First-principles data

QSGW with the vertex run on InSb-I finished: fundamental gap from vertex-corrected quasiparticle self-consistent GW = 0.29 eV, E_g^dir (QSGW + vertex) = 0.29 eV [measured: band gap 0.18 eV (sphalerite, at Γ), band gap 0.23 eV (zinc blende, literature experimental data extrapolated to 0 K)]
QSGW with the vertex run on NaBeN (space group P-6m2) finished: fundamental gap from vertex-corrected quasiparticle self-consistent GW = 3.43 eV, E_g^dir (QSGW + vertex) = 3.44 eV